Task: estimate the DFT (PBE) result for hexagonal Pd-Co compound PdCo in No. 187.
Answer: calculated bandgap 0.00 eV
Experiment gives Pd0.5Co0.5 (alloy) a band gap of 0 eV (metallic, no gap).

Task: estimate the DFT (PBEsol) result for tetragonal yttrium silver phosphide (YAg2P2) in No. 139.
Answer: calculated bandgap 0.00 eV

Q: What does PBE+D3(BJ) give for 3R-WSe2 in No. 160 (P = 3 GPa)?
A: The calculated bandgap is 0.72 eV.
Experiment gives WSe2 (layer-type, P63/mmc) at ambient pressure a band gap of 1.2 eV.

Q: What does GLLB-SC give for a sheet of GeS (+1.5% biaxial strain in its plane)?
A: The calculated bandgap is 2.60 eV.

Q: What does DFT (PBEsol) give for orthorhombic tridymite (SiO2) in C2221?
A: The calculated bandgap is 5.58 eV.
As measured, SiO2 (phase not stated) has a band gap of 9.0 eV (300 K).

Task: estimate the r2SCAN meta-GGA result for tetragonal hafnium niobium oxide (Hf3NbO8) in No. 115 (under biaxial strain of -1.6% in the (110) plane).
Answer: calculated bandgap 0.00 eV

Q: What does DFT-LDA give for trigonal NbPt2S2Te4 in No. 156 (under biaxial strain of +1% in the (0001) plane)?
A: The calculated bandgap is 0.00 eV.

Task: estimate the HSEsol result for Hf2ZrTiO8 in Cmmm (+1.2% biaxial strain in the (010) plane).
Answer: calculated bandgap 4.15 eV

Task: estimate the r2SCAN meta-GGA result for Ba3Ti2SnO9 in Cmmm (-2.4% uniaxial strain along [100]).
Answer: calculated bandgap 2.73 eV

Q: What does PBE+D3 give for rhombohedral indium gallium zinc oxide (InGaZnO4) in No. 160?
A: The calculated bandgap is 1.28 eV.
In the lab, InGaZnO4 (R-3m) shows a band gap of 3.27 eV (powder, optical gap).

Task: estimate the DFT-LDA result for NbMo7N8 in P3m1 (-1% uniaxial strain along [0001]).
Answer: calculated bandgap 0.00 eV

Task: estimate the GW (G0W0@PBEsol) result for monoclinic ordered Sn0.5Ge0.5S0.5Se0.5 in No. 6 (under +1.5% shear between [010] and [100]).
Answer: calculated bandgap 0.83 eV

Task: estimate the HSE06@PBE result for defect chalcopyrite HgAl2Se4 in No. 82 (under biaxial strain of -1.5% in the (110) plane).
Answer: calculated bandgap 2.34 eV

Task: estimate the PBE0@PBE result for magnesite (MgCO3) in R-3c.
Answer: calculated bandgap 7.89 eV

Task: estimate the r2SCAN meta-GGA result for trigonal SnGeSi in No. 156 (under uniaxial strain of +2.4% in the [0001] direction, other dimensions fixed).
Answer: calculated bandgap 0.00 eV

Task: estimate the HSE06@PBE result for K4OI2 in I4/mmm.
Answer: calculated bandgap 2.72 eV

Q: What does HSE06@PBE give for sphalerite (ZnS)?
A: The calculated bandgap is 3.31 eV.
When it is measured, the band gap is 3.54 eV (β, 300 K).

Q: What does DFT (PBE) give for Li2MgSb2O7 in I4/mmm (at 3 GPa)?
A: The calculated bandgap is 1.05 eV.

Q: What does GW (G0W0@PBE) give for Al3P2As in I-4m2 (on the lattice of Ga3P2As)?
A: The calculated bandgap is 2.14 eV.

Q: What does revTPSS give for tetragonal ordered PbHf0.5Ti0.5O3 in No. 99 (P = 20 GPa)?
A: The calculated bandgap is 1.69 eV.

Task: estimate the HSE06@PBE result for CdZnC2S6 in R-3.
Answer: calculated bandgap 1.42 eV

Task: estimate the HSE06@PBE result for Ge3Si3N8 in C2 (-0.5% uniaxial strain along [100]).
Answer: calculated bandgap 4.23 eV

Task: estimate the DFT-LDA result for Pb2ZrTiO6 in I4mm (+0.5% uniaxial strain along [001]).
Answer: calculated bandgap 2.19 eV

Q: What does HSE06@PBE give for monoclinic ordered Mg0.2Hg0.6Zn0.2Te in No. 8 (with the lattice vectors of MgCd3ZnTe5)?
A: The calculated bandgap is 0.90 eV.